Calculated properties

cubic LiCa2Mg (#225)
functional: GGA-PBE
length of lattice vector a: 7.952 angstrom
D_calc: 1.472 g cm⁻³
average nearest-neighbor distance: 3.443 angstrom
shortest interatomic distance d_min: 3.443 angstrom

rhombohedral zinc silicon arsenide (ZnSiAs2) (#160), Ga-on-Zn substitution, doped with 25% gallium
functional: GGA-PBE
length of lattice vector a: 4.042 angstrom
lattice constant c: 19.34 angstrom
⟨d⟩ from the doped site to its 4 NNs: 2.487 angstrom
ΔV_atom/V_atom: 1.141 %

trigonal WNbS3Te (#156)
functional: PBE+D3(BJ)
length of lattice vector a: 3.228 angstrom
lattice constant c: 12.76 angstrom

L21 Ni2MnIn
functional: GGA-PBEsol
length of lattice vector a: 5.956 angstrom
D_calc: 9.028 g cm⁻³
average nearest-neighbor distance: 2.579 angstrom
shortest interatomic distance d_min: 2.579 angstrom
experiment: a = 6.071 Å (L2_1, X-ray diffraction)

Cd2ZnS3 (P3m1), Al substituting for Zn (site 1 of 2), 1 in 6
functional: GGA-PBE
length of lattice vector a: 4.086 angstrom
lattice constant c: 20.17 angstrom
⟨d⟩ from the doped site to its 4 NNs: 2.341 angstrom
ΔV_atom/V_atom: 0.904 %

orthorhombic In2SeS (#31)
functional: GGA-PBE
length of lattice vector a: 4.089 angstrom
b lattice parameter: 4.980 angstrom
lattice constant c: 10.86 angstrom
D_calc: 5.116 g cm⁻³
average nearest-neighbor distance: 2.589 angstrom
shortest interatomic distance d_min: 2.545 angstrom

tetragonal Hf2V2GeSi (#99)
functional: GGA-PBE
length of lattice vector a: 3.683 angstrom
lattice constant c: 7.229 angstrom

rutile (titanium dioxide)
functional: r2SCAN meta-GGA
length of lattice vector a: 4.597 angstrom
lattice constant c: 2.954 angstrom
experiment: a = 4.593 Å (rutile)

rhombohedral gallium(II) sulfide (GaS) (#166), Pb-on-Ga substitution, 1 in every 14 substituted
functional: PBE+D3(BJ)
length of lattice vector a: 3.665 angstrom
⟨d⟩ from the doped site to its 4 NNs: 2.719 angstrom

lonsdaleite (carbon)
functional: r2SCAN meta-GGA
length of lattice vector a: 2.503 angstrom
lattice constant c: 4.169 angstrom
D_calc: 3.526 g cm⁻³
average nearest-neighbor distance: 1.537 angstrom
minimum interatomic distance excluding H atoms: 1.537 angstrom
experiment: a = 2.518, c = 4.178 Å (polycrystal, XRD); C (hexagonal diamond (lonsdaleite, 2H), P63/mmc): density = 3.52 g/cm³ (theoretical density from lattice constants)

KSbP2S7 (C2)
functional: GGA-PBE
length of lattice vector a: 9.068 angstrom
b lattice parameter: 10.40 angstrom
lattice constant c: 6.895 angstrom

tetragonal iridium oxide (IrO2) (#136), Hf-on-Ir substitution, 1 in every 8 substituted
functional: r2SCAN meta-GGA
length of lattice vector a: 4.557 angstrom
lattice constant c: 3.178 angstrom
⟨d⟩ from the doped site to its 6 NNs: 2.040 angstrom
ΔV_atom/V_atom: 2.199 %

hexagonal CoRhAl6 (#187), Si-on-Al substitution (next to 3 Rh), 1 in every 24 substituted
functional: GGA-PBE
length of lattice vector a: 4.212 angstrom
lattice constant c: 7.679 angstrom
⟨d⟩ from the doped site to its 3 NNs: 2.379 angstrom
ΔV_atom/V_atom: -0.510 %

trigonal SnSiC2 (#156)
functional: GGA-PBEsol
length of lattice vector a: 3.324 angstrom
lattice constant c: 16.38 angstrom

orthorhombic MgZnO2 (#31), subjected to +1% equibiaxial strain parallel to (001), a {100} plane of the underlying tetragonal lattice
functional: GGA-PBEsol
length of lattice vector a: 3.301 angstrom
b lattice parameter: 5.527 angstrom
lattice constant c: 5.453 angstrom

orthorhombic iron(III) niobate (FeNbO4) (#22)
functional: GGA-PBEsol
length of lattice vector a: 5.416 angstrom
b lattice parameter: 5.418 angstrom
lattice constant c: 9.910 angstrom

B1 indium nitride, O-on-N substitution, doped with 6.25% oxygen
functional: GGA-PBE
length of lattice vector a: 4.727 angstrom
⟨d⟩ from the doped site to its 6 NNs: 2.408 angstrom
ΔV_atom/V_atom: 1.209 %

trigonal ScAl2N3 (#164)
functional: GGA-PBE
length of lattice vector a: 3.505 angstrom
lattice constant c: 12.68 angstrom

epsilon-Fe2N-type ditungsten carbide
functional: GGA-PBE
length of lattice vector a: 5.241 angstrom
lattice constant c: 4.774 angstrom
experiment: a = 5.184, c = 4.721 Å (ε-Fe2N type, powder, quenched from 2370-2670 K, neutron diffraction)

nickel monosilicide (NiSi), (001) surface slab, ~8 Å thick
functional: GGA-PBE
length of lattice vector a: 3.341 angstrom
b lattice parameter: 5.196 angstrom
average nearest-neighbor distance: 2.284 angstrom
separation of the outermost nuclei along the surface normal: 7.172 angstrom

trigonal copper aluminum ditelluride (CuAlTe2) (#156), Cl-on-Te substitution (next to 3 Al and 1 Cu), doped with 25% chlorine
functional: GGA-PBEsol
length of lattice vector a: 4.248 angstrom
lattice constant c: 6.382 angstrom
⟨d⟩ from the doped site to its 4 NNs: 2.748 angstrom
ΔV_atom/V_atom: -7.856 %

zinc-blende aluminum nitride, C-on-N substitution, 1 in every 16 substituted
functional: GGA-PBEsol
length of lattice vector a: 4.394 angstrom
⟨d⟩ from the doped site to its 4 NNs: 1.954 angstrom
ΔV_atom/V_atom: 1.162 %

φ-AgIn2 (#140), Cd-on-In substitution, doped with 6.25% cadmium
functional: r2SCAN meta-GGA
length of lattice vector a: 6.841 angstrom
lattice constant c: 5.750 angstrom
⟨d⟩ from the doped site to its 15 NNs: 3.357 angstrom
ΔV_atom/V_atom: -0.310 %

monoclinic MgCdZnO3 (#11)
functional: r2SCAN meta-GGA
length of lattice vector a: 5.508 angstrom
b lattice parameter: 3.088 angstrom
lattice constant c: 7.601 angstrom

tetragonal K2NiO2 (#139), Ca-on-K substitution, -1% biaxial strain in the (001) plane, 1/10 doping
functional: GGA-PBEsol
length of lattice vector a: 3.879 angstrom
lattice constant c: 12.45 angstrom
⟨d⟩ from the doped site to its 5 NNs: 2.373 angstrom
ΔV_atom/V_atom: -1.942 %

monoclinic VSnS4 (#10), Al-on-Sn substitution, 1 in every 4 substituted
functional: PBE+D3(BJ)
remark: not the ground state
length of lattice vector a: 5.428 angstrom
b lattice parameter: 3.445 angstrom
lattice constant c: 6.129 angstrom
⟨d⟩ from the doped site to its 6 NNs: 2.401 angstrom
ΔV_atom/V_atom: -1.957 %

HgSb2O6 (P-31m), Si substituting for Sb, 1 in 6
functional: GGA-PBE
length of lattice vector a: 5.276 angstrom
lattice constant c: 4.953 angstrom
⟨d⟩ from the doped site to its 6 NNs: 1.820 angstrom
ΔV_atom/V_atom: -4.607 %

CuAu-ordered AlInAs2 (P-4m2), Cd substituting for In, under +2.4% of biaxial strain in the (001) plane (on the ordered crystal's own axes), 12.5% Cd
functional: GGA-PBEsol
length of lattice vector a: 4.258 angstrom
lattice constant c: 5.706 angstrom
⟨d⟩ from the doped site to its 4 NNs: 2.614 angstrom
ΔV_atom/V_atom: 0.033 %

Pt2Ni3 (C2/m)
functional: GGA-PBE
length of lattice vector a: 8.642 angstrom
b lattice parameter: 2.691 angstrom
lattice constant c: 6.455 angstrom
D_calc: 14.48 g cm⁻³
average nearest-neighbor distance: 2.581 angstrom
conventional unit cell angle β: 120.1 deg

rhombohedral Ga5P3As2 (#160)
functional: GGA-PBE
length of lattice vector a: 3.960 angstrom
lattice constant c: 48.51 angstrom
D_calc: 4.472 g cm⁻³
average nearest-neighbor distance: 2.403 angstrom
shortest interatomic distance d_min: 2.384 angstrom

trigonal ZrSiC2 (#156), Ta-on-Zr substitution (site 1 of 2), 1 in every 8 substituted
functional: GGA-PBE
length of lattice vector a: 3.330 angstrom
lattice constant c: 11.11 angstrom
⟨d⟩ from the doped site to its 4 NNs: 2.062 angstrom
ΔV_atom/V_atom: -0.886 %

trigonal Sn2PtS5Se (#156), Sb-on-Sn substitution (next to 3 S and 3 Se), doped with 12.5% antimony
functional: rev-vdW-DF2
length of lattice vector a: 3.677 angstrom
lattice constant c: 16.93 angstrom
⟨d⟩ from the doped site to its 6 NNs: 2.697 angstrom
ΔV_atom/V_atom: 0.683 %